DFT results

KGdS2 (space group R-3m), (11-20) surface, 8.1 Å film
functional: HISS
net magnetic moment: 1.75 μB per atom

Ag2CdP2S6 (space group C2/c)
functional: r2SCAN+D3(BJ)
mean electron effective mass: 0.29 electron masses

CdHg3Se4 (space group I-42m)
functional: Stillinger-Weber (force field)
elastic constant C44: 25.70 GPa
Poisson's ratio (Hill average): 0.318
longitudinal speed of sound in a polycrystal: 3.255 km/s
transverse speed of sound in a polycrystal: 1.680 km/s
elastic Debye temperature: 184.4 K

(100)-oriented ordered In0.8Ga0.2N surface (space group Imm2), 6.9 Å film
functional: HSEsol
calculated band gap: 1.47 eV
lab value: In0.8Ga0.2N (alloy, P63mc): band gap 0.98 eV (film, 10 K, photoluminescence)